{"compound": "YAu4In", "space_group": "Cmmm, #65", "method": "PBEsol", "atomic volume [Å^3/atom]": 19.2}
{"compound": "YInCu", "space_group": "I4mm, #107", "method": "r2SCAN+SOC", "atomic volume [Å^3/atom]": 21.0}
{"compound": "SrZn2Ga", "space_group": "R-3m", "method": "HISS", "atomic volume [Å^3/atom]": 23.4}
{"compound": "AsVO4", "space_group": "I41/amd, #141", "method": "r2SCAN", "atomic volume [Å^3/atom]": 11.9}
{"compound": "AgHg2GaSe4", "space_group": "I-42m, #121", "method": "HSE06", "atomic volume [Å^3/atom]": 27.3}
{"compound": "Ba3PdAs4", "space_group": "Immm, #71", "method": "PET-OMAD-S (machine-learned potential)", "atomic volume [Å^3/atom]": 29.4}
{"compound": "chalcopyrite ZnGeP2", "space_group": "I-42d", "method": "AM05", "atomic volume [Å^3/atom]": 19.9, "lab value": "volume = 20.05 Å³/atom (diffraction)"}
{"compound": "Sr2OI2", "space_group": "Ibam, #72", "system": "+2% (100) biaxial strain", "method": "PBEsol", "atomic volume [Å^3/atom]": 31.0, "lab value": "unstrained Sr2OI2 (Ibam): volume = 31.09 Å³/atom (173 K, diffraction)"}